Simulation summary

compound & space group & system & functional & remark & computed bandgap [eV] & observed \\
\hline
La2MnO4 & Cmce & on the lattice of La2CuO4 & LDA & - & 0.0 & - \\
Cs2BaPb2Te4 & C2/m & - & revTPSS & - & 1.0 & - \\
ZrIr6Al & P4/mmm & +2% uniaxial strain along [001] & MGGAC & - & 0.0 & - \\
Ga4PAs3 & Amm2 & - & optB88-vdW & - & 0.2 & Ga4PAs3 (alloy, F-43m): band gap = 1.72 eV (film, photoluminescence) \\
BaYLiTe3 & P21/m & - & HSE06 & - & 1.6 & - \\
hafnium(IV) sulfide & R-3m & on the lattice of MoS2 & MS0 & - & 0.0 & unstrained HfS2 (hexagonal): band gap = 2.0 eV (indirect) \\
RhAlCu2 & Pmm2 & -1% biaxial strain in the (001) plane & HSE06 & - & 0.0 & - \\
SiGe4 & R-3m & at 1.5 GPa & HLE17 & - & 0.3 & Ge0.8Si0.2 (diamond, random alloy, Fd-3m) at ambient pressure: band gap = 0.85 eV (300 K) \\
HfNb3Co8Cu4 & Pm-3m & - & PBEsol+DMFT & - & 0.0 & - \\
LaIrPd & Imma & - & HISS+SOC & - & 0.0 & - \\
CdMnSSe & Pmm2 & spins ferromagnetic & revPBE0 & - & 2.4 & - \\
Ca2TiSnPN3 & Pm & - & HSEsol & - & 0.8 & - \\
VFe3PtNi & Pmm2 & at 2.5 GPa & PBEsol & doubtful & 0.0 & - \\
Ag2Sb2MnSe6 & C2/m & - & r2SCAN & - & 0.0 & - \\
C4H9N7 & P21/m & at 6 GPa & HSEsol & - & 5.8 & - \\
Ag5Pd3Al & Imm2 & +2.4% biaxial strain in the (010) plane, other dimensions held & PBEsol & - & 0.0 & - \\